Computed values

r²SCAN gives the (101) surface of Fe2Pd3CuAl6 (Immm) a surface formation energy of 1.8 J m-2.

r²SCAN gives Ir2O3 (P-1) a crystal density of 13.02 g/cm^3, a decomposition energy ΔEd (compound minus competing phases) of 112 meV per atom, an E_coh of 5.30 eV per atom and a DOS(EF) of 0.56 per eV per atom.

r²SCAN+rVV10 predicts that BiScSe3 (R3m) has a magnetic moment of 0.0 μB per atom.

r²SCAN gives CaFe2O4 (R-3m) a stabilization energy of the most stable spin configuration found, collinear or not, relative to the trial's own configuration of 9.3 meV per magnetic atom, a frozen-geometry noncollinear (NCL) energy gain of 15.6 meV per magnetic atom, an angle between the nearest non-collinear spins of 121 degrees, an energy gain of noncollinear order over the lowest collinear state of 9.3 meV per magnetic atom, an energy gain of noncoplanar order over the lowest coplanar or collinear state of 0.0 meV per magnetic atom and an EFM − E_min (minimum over collinear and non-collinear orders) of 193 meV per magnetic atom.

r²SCAN gives the (21-32) surface of Cr2Ru3Al (P-3m1) a surface formation energy of 2.7 J m-2.

r²SCAN predicts that full-Heusler Fe2TaAl (Fm-3m) has a magnetic moment of 0.0 μB per atom.

r²SCAN predicts that InTi4N5 (P2/m) has a crystal density of 5.30 g/cm^3, a decomposition energy ΔEd (compound minus competing phases) of 73 meV per atom, an E_coh of 6.04 eV per atom and a DOS(EF) of 0.24 per eV per atom.

r²SCAN+rVV10 predicts that MoO2 (P2_1/c) has a V/N of 11 Å3/atom. Experiment gives MoO2 (P42/mnm) a volume of 11.02 Å³/atom (diffraction).

r²SCAN+rVV10 predicts that GeV2S5 (C2) has a calculated E_gap of 0.1 eV.

HSE predicts that CuFeSc2O5 (P-6m2) has a formation enthalpy of -2.6 eV per atom.

r²SCAN+rVV10 gives SnVO3F (P21) a V/N of 11 Å3/atom.

r²SCAN predicts that the (102) surface of Nb12MoSn3 (Pmmm) has a surface formation energy of 2.3 J m-2.